We ran PBEsol on Ti10Ga3PbSnC6 (space group P3m1, trigonal) and found that its cell volume per atom is 13.6 Å3/atom. We ran r²SCAN on perovskite CdVO3 and found that its cell volume per atom is 10.6 Å3/atom. We ran r²SCAN on Tc3Co (space group R-3m, rhombohedral) and found that its cell volume per atom is 13.2 Å3/atom. When Hf3As3Te (space group I-43m, cubic) is calculated with r²SCAN, the cell volume per atom is 22.7 Å3/atom. When Ba3NTe (space group Pm-3m) is calculated with r²SCAN, the cell volume per atom is 32.9 Å3/atom. We ran r²SCAN on Ba5Sn2O9 (space group C2, monoclinic) and found that its cell volume per atom is 17.1 Å3/atom. When W7Te2S12 (space group Cm, monoclinic) is calculated with vdW-DF3-opt2, the cell volume per atom is 19.2 Å3/atom. We ran r²SCAN+U on Ba4Fe3V(SO4)8 (space group P-1, triclinic) and found that its cell volume per atom is 13.7 Å3/atom. We ran r²SCAN on Sc3Sb5O12 (space group I-43m, cubic) and found that its cell volume per atom is 14.2 Å3/atom. We ran HSE06 on Sc2Ti3O9 (space group R-3c, rhombohedral) and found that its cell volume per atom is 12.4 Å3/atom. When La2MgS4 (space group Fd-3m, cubic) is calculated with HSE06, the cell volume per atom is 28.1 Å3/atom. When lithium permanganate (LiMnO4) (space group Cmcm, orthorhombic) is calculated with r²SCAN, the cell volume per atom is 11.9 Å3/atom. As measured, LiMnO4 (Cmcm) has a volume of 12.27 Å³/atom (diffraction). When LiRuAl2 (space group P4/mmm, tetragonal) is calculated with r²SCAN, the cell volume per atom is 13.9 Å3/atom. We ran r²SCAN on YMnGe (space group P-62m, hexagonal) and found that its cell volume per atom is 20.0 Å3/atom. When YMnGe (Pnma) is measured, the volume is 19.69 Å³/atom (diffraction). We ran r²SCAN+rVV10 on NiW4Mo3S14 (space group R3, rhombohedral) and found that its cell volume per atom is 17.5 Å3/atom. When BaSrSF2 (space group I4mm, tetragonal) is calculated with r²SCAN, the cell volume per atom is 21.3 Å3/atom.